First-principles data

1. pyrargyrite Ag3SbS3 (R3c): HSE calculated least direct gap 2.13 eV, calculated band gap with spin-orbit coupling 1.44 eV, calculated least direct gap with spin-orbit coupling 2.00 eV [experimental value: band gap 1.91 eV (single crystal, 300 K, optical absorption edge)]
2. rhombohedral RaPtH6 (R-3m): HSE calculated least direct gap 4.26 eV, calculated band gap with spin-orbit coupling 3.99 eV, calculated least direct gap with spin-orbit coupling 4.16 eV
3. monoclinic C4H2Cl2N4O3 (P21/c): HSE calculated least direct gap 4.33 eV, calculated band gap with spin-orbit coupling 4.33 eV
4. orthorhombic Ag2VCl5 (Imm2): r2SCAN+U+rVV10 calculated least direct gap 1.06 eV
5. cubic Fr2AgAsBr6 (Fm-3m): HSE calculated least direct gap 2.62 eV, calculated band gap with spin-orbit coupling 1.40 eV, calculated least direct gap with spin-orbit coupling 2.58 eV
6. orthorhombic K2SrCdSb2 (Pmc21): HSE calculated least direct gap 0.90 eV, calculated band gap with spin-orbit coupling 0.72 eV, calculated least direct gap with spin-orbit coupling 0.72 eV
7. monoclinic CaCoF5 (C2/c): HSE calculated least direct gap 4.37 eV
8. trigonal Rb2RuF6 (P-3m1): HSE calculated least direct gap 2.50 eV
9. rhombohedral In2GaVO6 (R3): HSE calculated least direct gap 2.43 eV
10. rhombohedral Bi2SnS4 (R-3m): HSE calculated least direct gap 1.12 eV, calculated band gap with spin-orbit coupling 0.50 eV, calculated least direct gap with spin-orbit coupling 0.62 eV [experimental value: Bi2SnS4 (hexagonal): band gap 0.54 eV]
11. cubic Rb3Bi (Fm-3m): HSE calculated least direct gap 0.78 eV, calculated band gap with spin-orbit coupling 0.20 eV, calculated least direct gap with spin-orbit coupling 0.33 eV
12. Rb10Te4S (I4/m): r2SCAN+rVV10 calculated least direct gap 2.25 eV, calculated band gap with spin-orbit coupling 2.05 eV
13. orthorhombic Y2CrVO8 (F222): HSE calculated least direct gap 2.47 eV
14. monoclinic Sr3Y2UP6 (C2/m): HSE calculated least direct gap 1.44 eV, calculated band gap with spin-orbit coupling 1.27 eV, calculated least direct gap with spin-orbit coupling 1.45 eV
15. TlYGeS4 (P21/m): HSE calculated least direct gap 2.90 eV, calculated band gap with spin-orbit coupling 2.81 eV, calculated least direct gap with spin-orbit coupling 2.83 eV
16. monoclinic NiSe2O5 (C2/c): r2SCAN+U calculated least direct gap 3.53 eV
17. tetragonal BaCo2N2 (I4/mcm): HSE calculated least direct gap 1.43 eV
18. orthorhombic Zr2ICl5 (Amm2): HSE calculated least direct gap 0.98 eV, calculated band gap with spin-orbit coupling 0.95 eV, calculated least direct gap with spin-orbit coupling 0.99 eV
19. triclinic KMn(SeO4)2 (P-1): HSE calculated least direct gap 3.16 eV
20. trigonal NaIn(BF4)2 (P-3): HSE calculated least direct gap 6.11 eV, calculated band gap with spin-orbit coupling 5.92 eV
21. Tutton salt K2Mg(SeO4)2·6H2O: HSE calculated least direct gap 6.25 eV, calculated band gap with spin-orbit coupling 6.25 eV
22. monoclinic CsTlPu2Cl8 (P2/m): HSE calculated least direct gap 3.61 eV
23. triclinic C6H14ClNO3Zn (P-1): HSE calculated least direct gap 6.55 eV, calculated band gap with spin-orbit coupling 6.54 eV
24. tetragonal Nb4O5 (P42/nmc): HSE calculated least direct gap 0.90 eV
25. monoclinic MnGaSe3 (C2/m): r2SCAN+rVV10 calculated least direct gap 0.38 eV
26. orthorhombic LiBi3O4Cl2 (Amm2): HSE calculated least direct gap 3.97 eV, calculated band gap with spin-orbit coupling 3.19 eV, calculated least direct gap with spin-orbit coupling 3.70 eV
27. CsBrF6 (R-3): HSE calculated least direct gap 5.26 eV, calculated band gap with spin-orbit coupling 5.03 eV, calculated least direct gap with spin-orbit coupling 5.03 eV
28. orthorhombic Rb3Y2(BO3)3 (Pna21): r²SCAN calculated least direct gap 4.98 eV
29. triclinic CrPSe3 (P-1): HSE calculated least direct gap 0.85 eV
30. monoclinic Rb3Ce2PuSe6 (C2/m): HSE calculated least direct gap 2.79 eV
31. triclinic C26H20N4O18Tb2 (P-1): HSE (remark: 4f levels left out) calculated least direct gap 4.44 eV
32. hexagonal GdTmH2Cl4 (P-6m2): HSE (remark: 4f levels left out) calculated least direct gap 5.31 eV